PET-MAD-S 1.6 (machine-learned potential) predicts that NbRu5CoAl5 (I-4m2) has a mean atomic volume of 13.4 A^3/atom.
HSE gives Fe3IrSi4 (R3) (remark: doubtful) a mean atomic volume of 12.0 A^3/atom.
optB88-vdW predicts that Ga6N4PAs (P3m1) has a mean atomic volume of 15.2 A^3/atom.
GGA-PBEsol predicts that HfTiZr4Si4 (P4/m) (-2% biaxial strain in the (001) plane) has a mean atomic volume of 17.2 A^3/atom.
r²SCAN gives Sc2MnS (Cmcm) a mean atomic volume of 17.7 A^3/atom.
PET-OMat-S (machine-learned potential) predicts that TaV4Mo (Cmmm) has a mean atomic volume of 14.7 A^3/atom.
rev-vdW-DF2 predicts that C3Te2 (Cmce) (external pressure of 8 GPa) has a mean atomic volume of 15.7 A^3/atom.
PET-OMat-S (machine-learned potential) predicts that YMnNiGe2 (I-4m2) has a mean atomic volume of 16.8 A^3/atom.
r²SCAN gives Ca2MnO4 (I4/mmm) (remark: not the ground state) a mean atomic volume of 11.5 A^3/atom.
SOGGA11 gives Nb2CoAl3 (Cmmm) a mean atomic volume of 15.4 A^3/atom.
PET-OMAD-S+D3(BJ) (machine-learned potential) gives C9H3Cl2NO2S (C2/c) (external pressure of 1.5 GPa) a mean atomic volume of 11.4 A^3/atom. In the lab, C9H3Cl2NO2S (C2/c) at ambient pressure shows a volume of 13.11 Å³/atom (120 K, diffraction).
r²SCAN predicts that URh2Ge2 (I4/mmm) has a mean atomic volume of 17.7 A^3/atom.
PET-MAD-S 1.6 (machine-learned potential) predicts that HgSe (P3221) (uniaxial [1-100] strain of +1.6%) has a mean atomic volume of 28.2 A^3/atom. Measurements on unstrained HgSe (F-43m) find a volume of 28.07 Å³/atom (diffraction).
PET-OMat-S (machine-learned potential) predicts that W5Co (Cmmm) has a mean atomic volume of 15.4 A^3/atom.
rev-vdW-DF2 gives Al3B5N6As2 (Pmm2) a mean atomic volume of 12.9 A^3/atom.
LDA predicts that AlNb4Mo5 (P4/mmm) has a mean atomic volume of 15.8 A^3/atom.
GGA-PBEsol predicts that Li2GeF6 (R3) has a mean atomic volume of 10.8 A^3/atom. As measured, Li2GeF6 (P321) has a volume of 10.48 Å³/atom (diffraction).
MACE-MPA-0 (machine-learned potential) gives Co4PtNi3 (C2/m) a mean atomic volume of 11.7 A^3/atom.
GGA-PBEsol predicts that MgMnSe2 (P-4m2) (at 1.5 GPa) has a mean atomic volume of 24.6 A^3/atom.
r²SCAN predicts that yuanjiangite (AuSn) (biaxially strained by +1% in the (0001) plane) has a mean atomic volume of 23.3 A^3/atom. As measured, unstrained AuSn (P63/mmc) has a volume of 22.35 Å³/atom (diffraction).
MACE-MPA-0 (machine-learned potential) predicts that Cu2TlIn5P4S4 (I-42m) has a mean atomic volume of 24.5 A^3/atom.
rev-vdW-DF2 gives WTa2S4Se2 (P-6m2) a mean atomic volume of 20.2 A^3/atom.
LDA gives Sn2TiS6 (P-31m) a mean atomic volume of 20.5 A^3/atom.
PET-OMAD-S (machine-learned potential) gives CsGeBr3 (P4/mmm) a mean atomic volume of 32.7 A^3/atom.